First-principles data

α-GeS by LDA → volume 19.1 Å³ per atom [experiment: volume = 20.48 Å³/atom (diffraction)]
Co3Au (Pm-3m), +1.5% uniaxial strain along [111] by PBEsol → volume 12.2 Å³ per atom
tetragonal BaTiO₃ (P4mm, no. 99), uniaxial strain ∥ [001]: -0.5% by HSE06 → calculated band gap 3.29 eV [experiment: unstrained BaTiO3 (perovskite, P4mm): band gap = 3.3 eV (approximate)]
monoclinic CoCd₃O₄ (Pm, no. 6) by LDA (remark: doubtful: it includes the strain energy of another functional's geometry) → energy of formation -1.09 eV per atom
Ru (Fm-3m) by PBE → bulk modulus 313 GPa [experiment: Ru (P63/mmc): bulk modulus = 321 GPa]
Hf4PdCd (C2/m), -2% uniaxial strain along [010] by PBE → lattice constant a 12.42 Å, lattice constant b 3.178 Å, lattice constant c 6.498 Å, density 12.50 g/cm³, mean distance to the nearest neighbour 2.980 Å, shortest distance from Cd to its first shell of neighbours 3.029 Å
tetragonal NiAgCu₂ (I-4m2, no. 119), uniaxial strain ∥ [110]: -1.2% by LDA → density of states within about 0.2 eV of the Fermi level 0.461 states/eV per atom, mean Fermi velocity 5.959 10⁵ m/s, energy relative to the unstrained cell 0.944 meV/atom, uniaxial stress, positive in tension -2.106 GPa
rhombohedral MgSiSb₂ (R3m, no. 160) by LDA → energy of formation 0.11 eV per atom
tetragonal Cd₄GeSiO₈ (I-4, no. 82), lattice fixed to that of Zn₄GeSiO₈ by PBEsol → mean distance to the nearest neighbour 1.803 Å, mean distance from the Cd site to its 4 nearest neighbours 2.113 Å
trigonal HfZrCrN₃ (P3m1, no. 156) by r²SCAN → energy of formation -1.57 eV per atom
tetragonal SnSiC₂ (P-4m2, no. 115) by GW (G0W0@LDA) → calculated band gap 1.85 eV
trigonal HfZr₂N₃ (P-3m1, no. 164) by PET-OMAD-S (machine-learned potential) → energy of formation -1.97 eV per atom
MgZn3Se4 (Cm) by vdW-DF2 (remark: without LO-TO splitting) → top optical phonon 294 cm⁻¹
tetragonal V₂AsO₅ (I4₁/amd, no. 141) by PBE+U → largest spin moment on one atom 2.320 μB
trigonal MoWC₂ (P3m1, no. 156) by PBE → energy of formation 0.39 eV per atom
orthorhombic Ba₂PbTiO₆ (Pmm2, no. 25), uniaxial strain ∥ [100]: -2.4% by PBEsol (remark: doubtful) → hole mass (harmonic mean over directions) 2.267 m_e
trigonal Sn₃C₂Ge (P3m1, no. 156), at p = 2 GPa by r2SCAN+rVV10 → change in volume -3.374 %
monoclinic AlW₃Mo₄ (P2, no. 3) by PET-MAD-S 1.6 (machine-learned potential) → volume 15.7 Å³ per atom
1T-SnSe₂ (P-3m1, no. 164), uniaxial strain ∥ [0001]: -2.25% by LDA → energy relative to the unstrained cell 1.317 meV/atom, uniaxial stress, positive in tension -0.661 GPa
tetragonal HfZrO₄ (I4₁/a, no. 88), uniaxial strain ∥ [001]: +1.2% by PET-OMat-S (machine-learned potential) → volume 11.5 Å³ per atom
CsNiSnO4 (P21) by r²SCAN → net moment 0.00 μB per atom
GaAl3As4 (Amm2), +2.4% biaxial strain in the (100) plane by HSE06@PBE → calculated smallest direct gap 1.545 eV [experiment: unstrained Ga0.25Al0.75As (alloy, F-43m): smallest direct gap = 2.42 eV (300 K, Schottky barrier photoresponse)]
trigonal Ni₄Au₃Ag₂Sn₃ (P-3m1, no. 164) by MACE-MPA-0 (machine-learned potential) → energy of formation -0.05 eV per atom
rhombohedral Cs₂TiBr₃I₃ (R3m, no. 160) by SevenNet-l3i5 (machine-learned potential) (remark: without LO-TO splitting) → top optical phonon 217 cm⁻¹
Ti3RuFe4C2 (P4/mbm) by PBE → energy of formation -0.28 eV per atom
hexagonal K₁₀N₃Br (P-6m2, no. 187) by PW91 → volume 36.2 Å³ per atom
monoclinic CoPt₄Ni₃Si₈ (Pm, no. 6) by PBE → density of states within about 0.4 eV of the Fermi level 0.275 states/eV per atom
B4PN3 (P-43m) by PET-OMat-S (machine-learned potential) → Vickers hardness (empirical estimate) 37.71 GPa, longitudinal speed of sound in a polycrystal 13.70 km/s, transverse speed of sound in a polycrystal 8.739 km/s, elastic Debye temperature 1469 K
HfZrS2Se2, sheet, +0.75% biaxial strain in its plane by PBE0@PBE → electron affinity 4.43 eV
monoclinic Al₈Te₂Se₃S₃ (Cm, no. 8), biaxially strained by -1.5% in the (100) plane by PBE0@PBE → calculated band gap 2.36 eV
cubic HgFeAl₄Se₈ (F-43m, no. 216), biaxially strained by +0.75% in the (001) plane by PBEsol → largest spin moment on one atom 3.238 μB, energy relative to the unstrained cell 0.548 meV/atom, mean in-plane stress, positive in tension 0.563 GPa
orthorhombic PtPdGe₂ (Pmc2₁, no. 26) by PBE → volume 16.8 Å³ per atom